cubic VRuSi (F-43m, no. 216) was studied in PBEsol (remark: without LO-TO splitting), where its ω_max(Γ) equals 291 cm⁻¹.
hexagonal silver oxide (P-3m1, no. 164) (on the lattice of Ag2F) was studied in PBEsol, where its mean nearest-neighbor separation equals 2.355 Å and its mean distance between the oxygen site and the 6 closest atoms equals 2.355 Å.
Within PBEsol, rock-salt lithium chloride (Fm-3m, no. 225) is found to have a frequency of the highest optical mode at Γ in the computed cell of 257.5 cm⁻¹.
Within PET-OMAD-S (machine-learned potential), tetragonal ZrTaCN (P4/mmm, no. 123) is found to have a G_VRH of 140.4 GPa, a Young's modulus (Voigt–Reuss–Hill average) of 358.9 GPa, an elastic stiffness constant C11 of 466.7 GPa, an elastic stiffness constant C12 of 251.8 GPa, an elastic stiffness constant C13 of 109.7 GPa and an elastic stiffness constant C33 of 554.3 GPa.
alpha-zirconium was studied in PBEsol, where its DOS within ~0.2 eV of EF equals 1.022 states/eV per atom, its ⟨vF⟩ equals 3.340 10⁵ m/s, its G_VRH equals 31.68 GPa, its Young's modulus (Voigt–Reuss–Hill average) equals 85.86 GPa, its elastic stiffness constant C11 equals 144.9 GPa and its elastic stiffness constant C12 equals 70.23 GPa. In the lab, Zr (P63/mmc) shows a shear modulus of 36.8 GPa, a Young's modulus of 94.5 GPa (hexagonal, 298 K), a C11 of 143.5 GPa (hexagonal, single crystal, 298 K) and a C12 of 72.8 GPa (hcp, single crystal, 298 K).
trigonal K2PdC2 (P-3m1, no. 164) was studied in PBEsol, where its elastic stiffness constant C33 equals 280.9 GPa, its elastic stiffness constant C44 equals 5.86 GPa and its ν_VRH equals 0.308.
trigonal Al2NP (P3m1, no. 156) was studied in LDA, where its G_VRH equals 59.20 GPa, its Young's modulus (Voigt–Reuss–Hill average) equals 153.0 GPa, its elastic stiffness constant C11 equals 197.7 GPa, its elastic stiffness constant C12 equals 81.88 GPa, its elastic stiffness constant C13 equals 71.37 GPa and its elastic stiffness constant C33 equals 264.4 GPa.
rock-salt ScAs (Fm-3m) was studied in PBEsol, where its length of lattice vector a equals 5.416 Å, its calculated density equals 5.011 g/cm³ and its mean nearest-neighbor separation equals 2.708 Å. As measured, it has a = 5.46 Å (NaCl type).
hexagonal Al2CGe (P63/mmc, no. 194) was studied in AM05, where its lowest optical phonon frequency at Γ (imaginary shown as negative) equals 65.17 cm⁻¹.
Within PBEsol, trigonal BeZn2Cu3 (P-3m1, no. 164) is found to have a heat of formation of -0.1 eV atom⁻¹.
LaRu2Si2 (I4/mmm) (on the lattice of LaNi2Si2) was studied in PBEsol, where its mean nearest-neighbor separation equals 2.493 Å and its mean distance between the ruthenium site and the 4 closest atoms equals 2.330 Å.
D019 ZrNi3 (P63/mmc) was studied in r²SCAN, where its atomic volume equals 13 Å^3/atom. As measured, ZrNi3 (P63/mmc) has a volume of 13.27 Å³/atom (diffraction).
cubic NaLi2P (Fm-3m, no. 225) was studied in r²SCAN, where its hole effective mass (harmonic mean over directions) equals 0.396 m_e, its G_VRH equals 30.17 GPa, its Young's modulus (Voigt–Reuss–Hill average) equals 72.62 GPa, its elastic stiffness constant C11 equals 75.52 GPa and its elastic stiffness constant C12 equals 23.46 GPa.
cubic LiAg3Br4 (Pm-3m, no. 221) was studied in PBE (remark: doubtful: it includes the strain energy of another functional's geometry), where its ΔE_mix vs. Fm-3m AgBr and Fm-3m LiBr equals 9.109 meV per atom.
NaNO2 (Imm2) was studied in r²SCAN (remark: doubtful), where its length of lattice vector a equals 3.457 Å and its shortest Na nearest-neighbour distance equals 2.425 Å. As measured, it has a = 3.642, b = 5.375, c = 5.653 Å (diffraction, on the paper's own axes).
trigonal GeSi3 (P3m1, no. 156) (-0.5% uniaxial strain along [0001]) was studied in HSE06@PBE, where its calculated Eg equals 0.9 eV.